First-principles data

KNaLiVSe4 (I-4) was studied in WC, where its enthalpy of formation equals -0.9 eV atom⁻¹.
Within EAM (force field), Ti5Mo3 (Pmm2) is found to have a lowest zone-center optical phonon frequency (negative if imaginary) of 96.12 1/cm.
Within r²SCAN, HfZr2PbO8 (I-42m) is found to have a crystallographic density Dx of 8.250 g cm⁻³, an average nearest-neighbor distance of 2.080 Å, an a of 5.136 Å, a cell length c of 10.62 Å, a mean separation ⟨d⟩ between zirconium and its 4 closest neighbors of 2.076 Å and a mean separation ⟨d⟩ between hafnium and its 4 closest neighbors of 2.103 Å.
Within B1WC, ordered MgSe0.5Te0.5 (P3m1) (biaxially strained by -1.5% in the (0001) plane, cell otherwise fixed) is found to have a calculated minimum direct band gap of 2.642 eV.
Within BEEF-vdW, YCo2Ge2 (I4/mmm) (ε_biax = +1.5% in the (001) plane) is found to have a density of electronic states g(E) within roughly 0.2 eV on either side of the Fermi level of 0.839 states/eV per atom, an E_strained − E_unstrained of 4.014 meV atom⁻¹ and an avg. in-plane stress (+ = tension) of 2.587 GPa.
Within HSE06, ordered In0.75Ga0.25Se (Cmcm) is found to have an enthalpy of formation of -0.6 eV atom⁻¹.
In experiments on Si0.5Ge0.5 (diamond-type random alloy, Fd-3m), the highest zone-centre phonon is 490 cm⁻¹ (film, 300 K, Raman scattering). Within PET-MAD-S 1.6 (machine-learned potential), ordered Si0.5Ge0.5 (P3m1) (ε_biax = +1.5% in the (0001) plane) (remark: without LO-TO splitting) is found to have a highest optical phonon frequency at Γ of 408 1/cm.
Within PET-MAD-S 1.6 (machine-learned potential), Hf2AgGa (Fm-3m) is found to have an elastic tensor component C11 of 111.5 GPa, an elastic tensor component C12 of 129.5 GPa and an elastic tensor component C44 of 32.80 GPa.